First-principles data

Formula; Symmetry; experiment; Method; Theoretical direct band gap [eV]
filled skutterudite Os4CeP12; -; optical gap = 0.3 eV (filled skutterudite, optical); DFT-HSE06; 1.15
SrBeCm2O5; C2; -; DFT-HSE06; 5.19
SiO2; No. 115; SiO2 (P42/mnm): optical gap = 8.75 eV (single crystal, 290 K, optical absorption threshold); DFT-HSE06; 7.38
PbCa2; No. 62; band gap = 0.46 eV (temperature dependence of resistivity); DFT-HSE06; 0.36